Calculated properties

formula	space group	system	experimental value	theory	static permittivity
CsBiF6	R-3	-	-	LDA	5.3
NaLi3H4	No. 47	+1.5% biaxial strain parallel to (100), zero out-of-plane strain	-	PBE	45.5
hafnium zirconate	No. 65	-3% biaxial strain parallel to (001), zero out-of-plane strain	Hf0.5Zr0.5O2 (ferroelectric orthorhombic, Pca21): static permittivity 40 (film, 10 nm, C-V measurement)	PBEsol	28.2
Hf3ZrO8	No. 111	-1% isotropic strain within the (001) plane	-	PBEsol	45.2
rock-salt NaBr	Fm-3m	-	static permittivity 5.99 (bulk)	PBEsol	6.5
actinium(III) chloride	No. 176	-	-	r2SCAN+D4	7.7
lanthanum lutetium oxide	No. 156	+2% biaxial strain parallel to (0001), zero out-of-plane strain	unstrained LaLuO3 (perovskite, Pnma): static permittivity 22 (single crystal)	PBEsol	25.0
ScLuO3	No. 156	+1.6% isotropic strain within the (0001) plane	-	PBEsol	22.8
aluminum orthotantalate	No. 119	-	-	PBEsol	16.0
RbKCl2	No. 123	ε_[001] = -2.4%, uniaxial	-	PBE	8.8
titanium orthosilicate	No. 216	at 6 GPa	Ti0.5Si0.5O2 (alloy): static permittivity 23 (sol-gel film calcined at 600 C, 0.5 kHz to 13 MHz, approximate)	PBEsol	4.7
GeSiO4	No. 65	+1% isotropic strain within the (001) plane	-	PBEsol	13.0